Relaxed structures from a DFT study of Li on Sb's site in Sb2S3 (Pnma)

They can include metastable forms and reference structures, such as a clean host or a free molecule. Learned potentials proposed many of the starting structures, and made any amorphous part.

A periodic cell (LiS36Sb23, charge -2), relaxed in r2SCAN+rVV10 with forces of up to 0.12 eV/Å left:
60
Lattice="0 0 -11.2231 0 -11.4668 0 -11.522 0 0" pbc="T T T"
Sb -9.685 -6.989 -10.676
Sb -1.843 -6.982 -10.661
Sb -5.757 -6.866 -10.329
S -5.791 -1.469 -10.142
S -1.955 -1.451 -10.141
S -9.624 -1.437 -10.147
S -9.646 -9.167 -9.535
S -1.862 -9.168 -9.542
S -5.759 -9.116 -9.378
Sb -7.715 -2.57 -8.9
Sb -3.861 -2.578 -8.892
Sb -0.021 -2.561 -8.901
S -11.518 -6.224 -8.826
S -7.66 -6.172 -8.705
S -3.842 -6.191 -8.708
S -7.694 -0.545 -7.376
S -3.858 -0.548 -7.377
S -0.012 -0.536 -7.375
Sb -11.508 -8.185 -7.273
Sb -7.683 -8.205 -7.266
Sb -3.811 -8.224 -7.252
S -9.61 -3.452 -6.596
S -1.919 -3.452 -6.603
S -5.766 -3.445 -6.597
S -5.736 -7.216 -5.898
S -9.615 -7.132 -5.943
S -1.878 -7.138 -5.943
Sb -9.619 -1.171 -5.624
Sb -5.779 -1.165 -5.617
Sb -1.936 -1.173 -5.626
Sb -7.676 -4.574 -4.857
Sb -3.836 -4.574 -4.854
Sb -11.514 -4.583 -4.837
S -7.714 -10.075 -4.568
S -3.832 -10.085 -4.564
S -0.012 -10.11 -4.524
S -7.687 -2.295 -3.878
S -3.846 -2.292 -3.882
S -0.005 -2.293 -3.867
Sb -5.777 -9.041 -3.293
Sb -9.633 -9.061 -3.18
Sb -1.916 -9.069 -3.191
S -9.588 -5.177 -3.088
S -5.755 -5.191 -3.097
S -1.924 -5.173 -3.088
S -5.761 -11.003 -1.738
S -9.65 -11.003 -1.648
S -1.877 -11.002 -1.643
Sb -5.745 -3.162 -1.575
Sb -9.573 -3.127 -1.591
Sb -1.917 -3.126 -1.586
S -11.517 -7.815 -1.112
S -7.69 -8.077 -1.048
S -3.834 -8.075 -1.037
S -7.661 -4.266 -0.331
S -3.823 -4.27 -0.33
S -11.503 -4.19 -0.314
Li -0.001 -10.033 -0.107
Sb -7.797 -10.317 -0.016
Sb -3.726 -10.316 -0.007

A periodic cell (LiS36Sb23), relaxed in r2SCAN+rVV10 with forces of up to 0.10 eV/Å left:
60
Lattice="0 0 -11.2231 0 -11.4668 0 -11.522 0 0" pbc="T T T"
Sb -3.592 -10.124 -11.043
Li -11.023 -10.474 -10.928
Sb -5.792 -6.931 -10.527
Sb -1.966 -6.868 -10.438
Sb -9.628 -7.003 -10.267
S -9.684 -1.449 -10.217
S -5.815 -1.445 -10.219
S -1.96 -1.407 -10.214
S -5.707 -9.126 -9.394
S -1.916 -9.113 -9.373
S -9.631 -9.232 -9.296
Sb -7.729 -2.534 -8.957
Sb -3.869 -2.532 -8.959
Sb -0.059 -2.551 -8.935
S -7.784 -6.251 -8.718
S -3.805 -6.185 -8.697
S -0.003 -6.249 -8.61
S -7.727 -0.529 -7.415
S -3.89 -0.526 -7.424
S -0.034 -0.539 -7.411
Sb -3.899 -8.28 -7.307
Sb -11.406 -8.335 -7.208
Sb -7.673 -8.312 -7.144
S -9.631 -3.443 -6.65
S -5.796 -3.444 -6.655
S -1.956 -3.449 -6.67
S -5.765 -7.126 -5.977
S -9.582 -7.227 -5.879
S -1.909 -7.223 -5.9
Sb -9.631 -1.185 -5.66
Sb -5.807 -1.173 -5.666
Sb -1.967 -1.193 -5.67
Sb -11.519 -4.561 -4.898
Sb -7.685 -4.565 -4.887
Sb -3.869 -4.546 -4.902
S -3.871 -10.106 -4.594
S -7.71 -9.994 -4.585
S -0.056 -10.065 -4.527
S -7.714 -2.298 -3.9
S -3.882 -2.276 -3.921
S -0.031 -2.293 -3.915
Sb -1.975 -8.684 -3.686
Sb -5.776 -8.985 -3.325
Sb -9.67 -9.039 -3.143
S -9.627 -5.212 -3.145
S -5.775 -5.202 -3.14
S -1.945 -5.183 -3.146
S -5.686 -10.968 -1.797
S -9.498 -11.061 -1.727
Sb -9.621 -3.193 -1.623
Sb -5.78 -3.187 -1.607
Sb -1.92 -3.196 -1.596
S -1.403 -10.254 -1.362
S -0.352 -8.475 -1.136
S -7.653 -8.052 -0.965
S -3.853 -7.908 -0.895
S -7.697 -4.297 -0.358
S -0.011 -4.317 -0.357
S -3.838 -4.296 -0.341
Sb -7.587 -10.403 -0.187

A periodic cell (LiS36Sb23, charge -1, atomic moments summing to 0.5 μB), relaxed in r2SCAN+rVV10 with forces of up to 0.16 eV/Å left:
60
Lattice="0 0 -11.2231 0 -11.4668 0 -11.522 0 0" pbc="T T T"
Li -10.971 -10.525 -11.023
Sb -3.47 -10.182 -11.035
Sb -5.786 -6.978 -10.563
Sb -1.918 -6.905 -10.399
Sb -9.671 -7.041 -10.253
S -5.815 -1.457 -10.194
S -9.713 -1.437 -10.21
S -1.96 -1.439 -10.159
S -9.653 -9.282 -9.343
S -1.896 -9.154 -9.34
S -5.692 -9.095 -9.292
Sb -3.907 -2.565 -8.922
Sb -0.045 -2.582 -8.924
Sb -7.738 -2.499 -8.913
S -7.836 -6.248 -8.743
S -3.72 -6.157 -8.684
S -0.018 -6.31 -8.585
Sb -3.927 -8.27 -7.392
S -0.035 -0.555 -7.395
S -7.738 -0.486 -7.43
S -3.897 -0.533 -7.428
Sb -7.678 -8.296 -7.173
Sb -11.376 -8.405 -7.061
S -5.816 -3.436 -6.671
S -9.621 -3.429 -6.62
S -1.958 -3.436 -6.633
S -5.779 -7.121 -6.02
S -9.573 -7.179 -5.859
S -1.891 -7.187 -5.881
Sb -5.842 -1.177 -5.664
Sb -1.995 -1.17 -5.652
Sb -9.698 -1.107 -5.634
Sb -11.506 -4.52 -4.909
Sb -7.699 -4.546 -4.893
Sb -3.837 -4.592 -4.824
S -11.393 -10.121 -4.661
S -7.707 -9.994 -4.662
S -3.909 -10.127 -4.622
S -7.682 -2.302 -3.874
S -3.897 -2.286 -3.911
S -0.029 -2.243 -3.923
Sb -2.262 -8.447 -3.752
Sb -5.78 -9.016 -3.399
Sb -9.71 -9.068 -3.264
S -9.628 -5.184 -3.138
S -5.76 -5.221 -3.104
S -1.929 -5.116 -3.107
S -9.454 -11.068 -1.765
S -5.705 -10.974 -1.827
Sb -9.602 -3.18 -1.597
Sb -5.781 -3.181 -1.626
Sb -1.924 -3.112 -1.553
S -1.382 -10.357 -1.342
S -0.381 -8.539 -1.2
S -7.592 -8.035 -0.925
S -3.855 -7.968 -0.85
S -0.025 -4.279 -0.356
S -7.695 -4.286 -0.346
S -3.814 -4.25 -0.335
Sb -7.589 -10.418 -0.227

A periodic cell (LiS36Sb23, charge -2), relaxed in r2SCAN+rVV10:
60
Lattice="0 0 -11.2231 0 -11.4668 0 -11.522 0 0" pbc="T T T"
Sb -5.758 -6.974 -10.505
Sb -9.683 -6.908 -10.369
Sb -1.829 -6.905 -10.373
S -9.63 -1.456 -10.177
S -1.943 -1.455 -10.173
S -5.783 -1.458 -10.145
S -9.597 -9.219 -9.526
S -5.765 -9.225 -9.541
S -1.931 -9.216 -9.523
Sb -7.696 -2.58 -8.91
Sb -3.867 -2.585 -8.916
Sb -0.019 -2.578 -8.94
S -7.691 -6.263 -8.713
S -3.84 -6.254 -8.721
S -0.003 -6.342 -8.703
S -7.712 -0.553 -7.397
S -3.834 -0.561 -7.393
S -0.009 -0.56 -7.405
Sb -7.691 -8.225 -7.078
Sb -3.813 -8.211 -7.085
Li -0.003 -7.948 -6.77
S -5.769 -3.442 -6.67
S -9.611 -3.466 -6.602
S -1.913 -3.468 -6.602
S -5.752 -7.138 -5.889
S -9.418 -7.127 -5.771
S -2.095 -7.107 -5.77
Sb -9.605 -1.169 -5.651
Sb -1.945 -1.173 -5.652
Sb -5.775 -1.212 -5.626
Sb -11.517 -4.559 -4.864
Sb -7.706 -4.605 -4.87
Sb -3.796 -4.61 -4.868
S -0.013 -9.911 -4.766
S -7.715 -10.068 -4.585
S -3.839 -10.071 -4.588
S -7.67 -2.292 -3.892
S -3.859 -2.29 -3.896
S -0.002 -2.297 -3.869
Sb -9.615 -8.895 -3.421
Sb -1.936 -8.906 -3.415
Sb -5.777 -9.006 -3.194
S -9.586 -5.169 -3.101
S -5.751 -5.238 -3.089
S -1.925 -5.168 -3.101
S -5.768 -11.037 -1.793
S -9.638 -10.946 -1.834
S -1.898 -10.948 -1.828
Sb -5.745 -3.205 -1.625
Sb -9.565 -3.128 -1.596
Sb -1.918 -3.125 -1.595
S -7.656 -8.067 -1.082
S -3.88 -8.066 -1.084
S -0.007 -8 -1.022
S -11.501 -4.238 -0.369
S -7.665 -4.275 -0.329
S -3.813 -4.27 -0.329
Sb -0.005 -10.277 -0.083
Sb -7.755 -10.289 -0.024
Sb -3.796 -10.286 -0.016

A periodic cell (LiS36Sb23), relaxed in r2SCAN+rVV10 with forces of up to 0.17 eV/Å left:
60
Lattice="0 0 -11.2231 0 -11.4668 0 -11.522 0 0" pbc="T T T"
Sb -3.86 -10.258 -11.167
Sb -5.807 -6.904 -10.48
Sb -9.534 -7.087 -10.399
Sb -1.969 -6.904 -10.397
S -9.626 -1.464 -10.167
S -5.798 -1.434 -10.18
S -1.94 -1.44 -10.181
S -5.722 -9.189 -9.512
S -1.965 -9.2 -9.488
S -9.723 -9.266 -9.353
Sb -7.694 -2.558 -8.906
Sb -3.861 -2.508 -8.899
Sb -0.039 -2.543 -8.884
S -3.936 -6.237 -8.788
S -7.655 -6.307 -8.708
S -0.628 -6.248 -8.168
Sb -3.775 -8.283 -7.355
S -7.692 -0.55 -7.377
S -3.856 -0.5 -7.376
S -0.008 -0.514 -7.372
Li -11.183 -8.434 -7.087
Sb -7.605 -8.313 -7.053
S -9.603 -3.445 -6.615
S -5.752 -3.437 -6.628
S -1.927 -3.382 -6.618
S -1.595 -7.042 -6.506
S -5.644 -7.168 -5.943
S -9.405 -7.225 -5.835
Sb -9.603 -1.181 -5.61
Sb -5.788 -1.187 -5.616
Sb -1.923 -1.135 -5.617
Sb -7.716 -4.585 -4.873
Sb -3.856 -4.544 -4.878
Sb -0.011 -4.547 -4.871
S -11.511 -9.919 -4.662
S -7.65 -10.062 -4.601
S -3.819 -9.913 -4.564
S -7.692 -2.299 -3.871
S -3.848 -2.293 -3.86
S -0.012 -2.286 -3.876
Sb -9.591 -8.812 -3.519
Sb -5.739 -8.87 -3.375
Sb -1.842 -8.925 -3.14
S -9.608 -5.196 -3.122
S -5.749 -5.209 -3.122
S -1.912 -5.25 -3.137
S -1.904 -10.979 -1.799
S -9.592 -10.934 -1.809
S -5.842 -10.861 -1.763
Sb -1.895 -3.255 -1.573
Sb -9.599 -3.197 -1.555
Sb -5.752 -3.205 -1.599
S -0.007 -8.067 -1.036
S -3.818 -8.03 -1.038
S -7.846 -7.968 -0.861
S -11.5 -4.341 -0.299
S -7.671 -4.316 -0.319
S -3.828 -4.314 -0.322
Sb -7.752 -10.37 -0.08
Sb -11.481 -10.33 -0.057

A periodic cell (LiS36Sb23, charge -1, atomic moments summing to 0.7 μB), relaxed in r2SCAN+rVV10:
60
Lattice="0 0 -11.2231 0 -11.4668 0 -11.522 0 0" pbc="T T T"
Sb -5.775 -6.999 -10.479
Sb -9.701 -6.925 -10.333
Sb -1.863 -6.933 -10.332
S -9.623 -1.438 -10.179
S -5.778 -1.443 -10.159
S -1.94 -1.439 -10.175
S -9.615 -9.233 -9.518
S -5.774 -9.248 -9.531
S -1.931 -9.24 -9.504
Sb -7.691 -2.557 -8.912
Sb -3.862 -2.561 -8.914
Sb -0.014 -2.552 -8.932
S -0.018 -6.356 -8.669
S -7.72 -6.276 -8.696
S -3.834 -6.278 -8.696
S -7.702 -0.538 -7.396
S -3.832 -0.544 -7.394
S -0.003 -0.536 -7.403
Sb -7.711 -8.272 -7.061
Sb -3.829 -8.271 -7.049
Li -0.022 -8.047 -6.741
S -5.763 -3.431 -6.664
S -9.604 -3.445 -6.61
S -1.907 -3.447 -6.609
S -5.772 -7.147 -5.905
S -9.441 -7.14 -5.777
S -2.106 -7.123 -5.778
Sb -9.606 -1.16 -5.653
Sb -1.941 -1.164 -5.651
Sb -5.772 -1.202 -5.626
Sb -7.693 -4.582 -4.867
Sb -3.799 -4.585 -4.868
Sb -11.507 -4.546 -4.871
S -0.003 -9.897 -4.742
S -3.844 -10.056 -4.579
S -7.694 -10.045 -4.578
S -11.516 -2.287 -3.872
S -7.662 -2.281 -3.886
S -3.849 -2.278 -3.89
Sb -9.596 -8.868 -3.42
Sb -1.923 -8.888 -3.416
Sb -5.762 -8.979 -3.203
S -9.58 -5.163 -3.11
S -5.745 -5.226 -3.099
S -1.914 -5.165 -3.113
S -5.774 -11.007 -1.792
S -9.641 -10.917 -1.844
S -1.911 -10.923 -1.833
Sb -5.735 -3.203 -1.617
Sb -9.561 -3.132 -1.599
Sb -1.906 -3.134 -1.601
S -7.665 -8.036 -1.069
S -3.881 -8.038 -1.043
S -0.02 -7.987 -1.028
S -11.491 -4.24 -0.367
S -7.657 -4.277 -0.334
S -3.8 -4.276 -0.334
Sb -0.016 -10.272 -0.081
Sb -7.76 -10.289 -0.034
Sb -3.804 -10.293 -0.006

A periodic cell (LiS36Sb23), relaxed in r2SCAN+rVV10 with forces of up to 0.16 eV/Å left:
60
Lattice="0 0 -11.2231 0 -11.4668 0 -11.522 0 0" pbc="T T T"
Sb -7.714 -10.285 -11.162
Sb -5.739 -6.927 -10.466
Sb -2.003 -7.103 -10.391
Sb -9.594 -6.934 -10.358
S -9.611 -1.467 -10.176
S -5.753 -1.469 -10.173
S -1.932 -1.5 -10.161
S -5.826 -9.205 -9.497
S -9.583 -9.224 -9.444
S -1.848 -9.298 -9.344
Sb -11.502 -2.564 -8.883
Sb -3.846 -2.591 -8.892
Sb -7.682 -2.537 -8.894
S -7.613 -6.251 -8.756
S -3.885 -6.326 -8.693
S -10.941 -6.298 -8.146
Sb -7.749 -8.311 -7.357
S -3.838 -0.586 -7.365
S -11.519 -0.535 -7.361
S -7.669 -0.531 -7.364
Li -0.278 -8.702 -7.253
Sb -3.921 -8.346 -7.07
S -5.758 -3.472 -6.613
S -1.903 -3.477 -6.615
S -9.587 -3.417 -6.618
S -9.977 -7.148 -6.51
S -2.064 -7.309 -5.871
S -5.854 -7.208 -5.912
Sb -9.593 -1.178 -5.601
Sb -5.737 -1.218 -5.605
Sb -1.916 -1.219 -5.6
Sb -11.483 -4.59 -4.873
Sb -7.638 -4.584 -4.871
Sb -3.782 -4.618 -4.867
S -3.921 -10.097 -4.603
S -0.042 -9.998 -4.627
S -7.765 -9.923 -4.552
S -11.504 -2.326 -3.874
S -7.668 -2.331 -3.851
S -3.824 -2.338 -3.866
Sb -1.971 -8.807 -3.599
Sb -5.824 -8.888 -3.379
Sb -9.717 -8.951 -3.131
S -9.587 -5.279 -3.129
S -5.748 -5.243 -3.117
S -1.884 -5.239 -3.119
S -9.644 -11 -1.781
S -1.971 -10.958 -1.795
S -5.73 -10.893 -1.764
Sb -9.585 -3.283 -1.565
Sb -5.723 -3.243 -1.58
Sb -1.877 -3.242 -1.545
S -7.742 -8.061 -1.031
S -0.031 -8.085 -0.976
S -3.712 -7.982 -0.843
S -11.49 -4.374 -0.286
S -3.795 -4.365 -0.312
S -7.642 -4.341 -0.314
Sb -3.828 -10.398 -0.086
Sb -0.123 -10.373 -0.069

A periodic cell (LiS72Sb47, charge -1, atomic moments summing to 0.7 μB), relaxed in r2SCAN+rVV10:
120
Lattice="0 11.4668 -11.2231 0 -11.4668 -11.2231 -11.522 0 -11.2231" pbc="T T T"
Sb -9.606 -1.147 -28.085
S -7.655 1.435 -26.998
S -7.682 -2.273 -26.308
Sb -9.588 2.637 -25.896
S -9.608 -5.186 -25.539
S -9.599 6.283 -25.519
S -9.624 0.569 -24.288
S -5.78 0.505 -24.207
Sb -9.617 -3.162 -24.012
Sb -5.787 -3.175 -24.014
S -7.669 3.483 -23.469
S -7.674 7.198 -22.753
S -7.704 -4.268 -22.743
Sb -7.701 1.193 -22.512
Sb -3.813 1.197 -22.388
Sb -5.721 4.529 -21.671
Sb -9.6 4.57 -21.704
Sb -9.694 -6.893 -21.487
S -9.613 -1.426 -21.384
S -5.781 -1.429 -21.371
S -1.93 -1.442 -21.37
S -9.595 10.023 -21.371
S -9.611 -9.214 -20.654
S -9.61 2.318 -20.724
S -5.788 2.271 -20.715
S -1.931 2.246 -20.647
Sb -7.689 -2.533 -20.123
Sb -3.855 -2.535 -20.105
Sb -7.665 8.932 -20.104
S -7.719 -6.261 -19.864
S -3.865 -6.24 -19.947
S -7.672 5.225 -19.941
S -3.828 5.201 -19.858
S -7.704 -0.517 -18.588
S -3.853 -0.507 -18.601
S -0.002 -0.503 -18.607
S -7.678 10.96 -18.599
Sb -7.713 3.218 -18.408
Sb -7.667 -8.272 -18.244
Sb -3.867 3.186 -18.238
Li -0.007 3.367 -17.957
S -9.616 -3.447 -17.805
S -5.766 -3.423 -17.838
S -1.925 -3.415 -17.838
S -5.766 8.041 -17.835
S -9.602 8.051 -17.837
S -1.912 -7.153 -17.156
S -9.626 4.317 -17.154
S -5.69 -7.148 -17.111
S -5.845 4.32 -17.109
S -9.428 -7.159 -16.975
S -2.11 4.308 -16.981
Sb -1.925 -1.146 -16.862
Sb -9.606 -1.167 -16.829
Sb -5.775 -1.169 -16.839
Sb -5.757 10.295 -16.834
Sb -7.717 -4.573 -16.055
Sb -3.854 -4.545 -16.063
Sb -0.003 -4.54 -16.061
Sb -7.674 6.923 -16.058
Sb -3.815 6.893 -16.047
S -0.008 1.583 -15.937
S -3.823 -10.02 -15.757
S -7.719 1.447 -15.751
S -3.88 1.434 -15.77
S -7.68 -2.279 -15.071
S -3.847 -2.274 -15.089
S -0.004 -2.269 -15.088
S -3.851 9.187 -15.067
Sb -1.952 2.632 -14.666
Sb -5.72 -8.934 -14.452
Sb -1.914 -8.948 -14.459
Sb -9.631 2.52 -14.455
Sb -5.822 2.529 -14.442
S -5.745 -5.209 -14.303
S -1.92 -5.19 -14.32
S -5.784 6.261 -14.294
S -1.931 6.284 -14.29
S -1.913 0.569 -13.059
S -5.761 0.503 -12.977
S -1.921 -10.945 -12.947
S -9.625 0.523 -12.943
Sb -9.598 -3.15 -12.783
Sb -5.758 -3.181 -12.801
Sb -1.928 -3.168 -12.792
Sb -1.946 8.318 -12.78
S -0.007 3.506 -12.264
S -3.853 -8.036 -12.224
S -0.015 -8.015 -12.168
S -7.689 3.429 -12.225
S -3.873 3.48 -12.242
S -3.835 -4.274 -11.526
S -0.007 -4.264 -11.54
S -3.862 7.203 -11.523
S -0.006 7.215 -11.536
Sb -0.008 1.196 -11.374
Sb -3.847 1.194 -11.279
Sb -7.738 1.199 -11.162
Sb -0.014 -10.26 -11.139
Sb -5.818 4.534 -10.456
Sb -1.934 4.57 -10.482
Sb -1.852 -6.901 -10.255
S -5.744 -1.433 -10.152
S -1.916 -1.428 -10.165
S -5.752 2.277 -9.493
S -1.923 2.318 -9.502
Sb -3.833 -2.532 -8.902
Sb -0.001 -2.536 -8.905
Sb 0.001 8.931 -8.887
S -0.005 5.238 -8.73
S -0.013 -6.335 -8.595
S -3.829 -0.519 -7.365
S -0.007 -0.526 -7.361
Sb -3.82 3.218 -7.195
Sb -0.004 3.218 -7.218
S -1.921 -3.448 -6.579
Sb -1.93 -1.169 -5.605
Sb -0.005 -4.557 -4.844
S -0.009 1.437 -4.54
S -0.006 -2.299 -3.847

A periodic cell (LiS72Sb47, charge -2), relaxed in r2SCAN+rVV10:
120
Lattice="0 11.4668 -11.2231 0 -11.4668 -11.2231 -11.522 0 -11.2231" pbc="T T T"
Sb -9.595 -1.135 -28.087
S -11.521 1.607 -27.214
S -7.664 1.443 -27.016
S -7.675 -2.271 -26.316
Sb -9.583 2.663 -25.935
S -9.608 -5.18 -25.54
S -9.592 6.296 -25.524
S -9.63 0.569 -24.302
S -5.789 0.5 -24.208
Sb -5.774 -3.174 -24.029
Sb -9.605 -3.147 -24.024
S -7.676 3.472 -23.472
S -7.696 -4.257 -22.752
S -7.671 7.207 -22.758
Sb -7.715 1.189 -22.52
Sb -3.805 1.208 -22.386
Sb -5.725 4.55 -21.699
Sb -9.602 4.565 -21.724
Sb -9.673 -6.855 -21.511
S -9.611 -1.423 -21.385
S -5.778 -1.427 -21.369
S -1.926 -1.443 -21.373
S -9.595 10.025 -21.374
S -9.597 -9.188 -20.676
S -9.605 2.33 -20.715
S -5.782 2.289 -20.732
S -1.927 2.279 -20.675
Sb -7.686 -2.533 -20.131
Sb -3.851 -2.536 -20.099
Sb -11.519 8.927 -20.106
Sb -7.669 8.932 -20.099
S -3.858 -6.228 -19.957
S -7.664 5.238 -19.957
S -7.684 -6.24 -19.881
S -3.837 5.226 -19.88
S -7.704 -0.517 -18.59
S -3.846 -0.502 -18.603
S 0.001 -0.502 -18.613
S -7.674 10.966 -18.603
Sb -7.712 3.24 -18.428
Sb -7.646 -8.239 -18.269
Sb -3.875 3.228 -18.269
Li -0.001 3.434 -17.992
S -9.608 -3.444 -17.798
S -5.758 -3.414 -17.846
S -1.921 -3.405 -17.844
S -9.601 8.061 -17.843
S -5.765 8.051 -17.843
S -1.902 -7.142 -17.161
S -9.622 4.324 -17.163
S -5.678 -7.13 -17.113
S -5.845 4.336 -17.112
S -9.403 -7.137 -16.991
S -2.119 4.331 -16.991
Sb -1.924 -1.135 -16.863
Sb -9.602 -1.155 -16.827
Sb -5.777 -1.163 -16.835
Sb -5.742 10.303 -16.834
Sb -7.72 -4.57 -16.063
Sb -3.856 -4.543 -16.068
Sb -0.001 -4.534 -16.061
Sb -7.667 6.922 -16.068
Sb -3.804 6.894 -16.062
S -3.815 -10.016 -15.751
S -3.86 1.445 -15.792
S -7.711 1.452 -15.752
S -7.675 -2.272 -15.077
S -3.847 -2.269 -15.093
S 0 -2.262 -15.088
S -3.846 9.193 -15.076
Sb -1.939 2.661 -14.711
Sb -9.624 2.519 -14.451
Sb -5.716 -8.937 -14.44
Sb -1.902 -8.949 -14.45
Sb -5.81 2.53 -14.44
S -5.738 -5.204 -14.302
S -1.918 -5.18 -14.318
S -5.785 6.262 -14.301
S -1.933 6.294 -14.3
S -1.894 0.571 -13.08
S -5.738 0.501 -12.986
S -1.911 -10.949 -12.946
S -9.613 0.519 -12.947
Sb -5.753 -3.172 -12.807
Sb -9.59 -3.139 -12.782
Sb -1.924 -3.147 -12.801
Sb -1.937 8.327 -12.782
S -3.859 -8.05 -12.253
S -7.664 3.418 -12.253
S -3.847 3.47 -12.252
S -0.001 -8.014 -12.179
S -0.001 3.508 -12.246
S -3.829 -4.258 -11.529
S -0.002 -4.248 -11.544
S -3.852 7.207 -11.534
S 0 7.216 -11.548
Sb -0.002 1.183 -11.397
Sb -3.816 1.189 -11.297
Sb -7.725 1.209 -11.163
Sb -0.003 -10.246 -11.144
Sb -5.793 4.55 -10.477
Sb -1.916 4.566 -10.5
Sb -1.847 -6.854 -10.287
S -1.912 -1.422 -10.163
S -5.744 -1.427 -10.145
S -5.741 2.289 -9.509
S -1.919 2.329 -9.494
Sb -3.833 -2.532 -8.91
Sb 0 -2.536 -8.917
S 0 5.25 -8.74
S 0.001 -6.323 -8.628
S -3.817 -0.517 -7.367
S 0 -0.527 -7.365
Sb -3.81 3.24 -7.206
Sb 0 3.232 -7.234
S -1.915 -3.445 -6.575
Sb -1.919 -1.157 -5.604
Sb -0.003 -4.548 -4.855
S -0.001 1.44 -4.542
S 0 -2.293 -3.847

A periodic cell (LiS72Sb47), relaxed in r2SCAN+rVV10:
120
Lattice="0 11.4668 -11.2231 0 -11.4668 -11.2231 -11.522 0 -11.2231" pbc="T T T"
S -11.519 -0.497 -29.823
Li -11.228 2.945 -29.482
Sb -9.604 -1.16 -28.055
S -11.512 1.556 -27.146
S -7.631 1.413 -27.018
S -11.52 -2.258 -26.315
S -7.692 -2.284 -26.304
Sb -9.575 2.684 -26.02
S -9.622 -5.199 -25.538
S -9.596 6.267 -25.549
S -9.608 0.55 -24.3
S -5.757 0.495 -24.228
Sb -9.618 -3.202 -23.968
Sb -5.779 -3.214 -24.012
S -7.689 3.417 -23.487
S -11.483 -8.019 -23.397
S -11.514 7.18 -22.763
S -7.67 7.205 -22.766
S -7.703 -4.316 -22.728
Sb -11.477 1.143 -22.556
Sb -7.743 1.1 -22.597
Sb -11.499 -10.267 -22.419
Sb -3.826 1.184 -22.396
Sb -5.867 4.527 -21.831
Sb -9.621 4.556 -21.699
Sb -9.503 -7.034 -21.584
S -9.616 -1.451 -21.373
S -5.773 -1.45 -21.385
S -1.922 -1.448 -21.397
S -9.592 10.021 -21.383
S -9.64 2.273 -20.768
S -5.778 2.313 -20.712
S -1.989 2.297 -20.663
S -9.682 -9.196 -20.49
Sb -7.678 -2.539 -20.106
Sb -3.842 -2.522 -20.105
Sb -7.673 8.937 -20.117
S -11.513 5.205 -19.964
S -7.725 5.206 -19.995
S -3.989 5.255 -20.009
S -7.585 -6.3 -19.857
S -3.778 -6.246 -19.891
S -7.687 -0.515 -18.592
S -3.842 -0.489 -18.603
Sb -3.881 3.195 -18.618
S -7.668 10.948 -18.593
Sb -11.509 3.208 -18.424
Sb -7.719 3.202 -18.433
Sb -7.568 -8.326 -18.248
S -9.594 -3.441 -17.822
S -5.747 -3.411 -17.837
S -1.918 -3.391 -17.834
S -9.604 8.05 -17.841
S -5.762 8.031 -17.824
S -1.663 4.389 -17.705
S -9.619 4.311 -17.152
S -5.815 4.293 -17.208
S -9.398 -7.242 -17.07
S -5.636 -7.159 -17.062
S -1.864 -7.147 -17.123
Sb -9.59 -1.17 -16.836
Sb -5.756 -1.151 -16.84
Sb -1.903 -1.132 -16.842
Sb -5.774 10.295 -16.836
Sb -7.695 -4.564 -16.07
Sb -3.844 -4.526 -16.051
Sb -0.005 -4.532 -16.063
Sb -7.698 6.915 -16.068
Sb -3.85 6.913 -16.09
S -7.707 1.46 -15.813
S -3.867 1.578 -15.811
S -3.783 -10.006 -15.734
S -11.493 1.449 -15.739
S -7.671 -2.286 -15.077
S -3.832 -2.258 -15.072
S -3.853 9.159 -15.067
Sb -5.793 2.629 -14.631
Sb -5.715 -8.929 -14.472
Sb -9.62 2.554 -14.491
Sb -1.879 -8.917 -14.43
Sb -1.881 2.543 -14.42
S -5.741 -5.192 -14.302
S -1.912 -5.191 -14.309
S -1.92 6.226 -14.341
S -5.777 6.251 -14.331
S -1.912 0.5 -13.073
S -5.862 0.658 -12.968
S -1.886 -10.935 -12.936
S -9.575 0.546 -12.936
Sb -9.6 -3.176 -12.802
Sb -5.754 -3.157 -12.812
Sb -1.909 -3.188 -12.764
Sb -1.926 8.249 -12.806
S -0.028 3.434 -12.286
S -3.811 3.458 -12.274
S -3.838 -8.039 -12.232
S -7.805 3.546 -12.018
S -3.836 -4.256 -11.519
S -0.012 -4.305 -11.486
S -3.85 7.169 -11.536
Sb -7.67 1.176 -11.185
Sb -3.861 1.238 -11.198
Sb -1.889 4.531 -10.543
Sb -1.988 -6.843 -10.286
Sb -5.677 4.631 -10.321
S -5.758 -1.411 -10.166
S -1.911 -1.418 -10.156
S -5.67 2.287 -9.502
S -1.918 2.288 -9.52
Sb -3.836 -2.499 -8.898
Sb -0.015 -2.537 -8.882
Sb -0.003 8.942 -8.886
S -0.651 -6.24 -8.105
S -3.837 -0.496 -7.355
S -0.001 -0.516 -7.353
Sb -3.766 3.199 -7.114
S -1.933 -3.403 -6.588
Sb -1.923 -1.146 -5.6
Sb -0.006 -4.558 -4.855
S -0.003 -2.301 -3.856
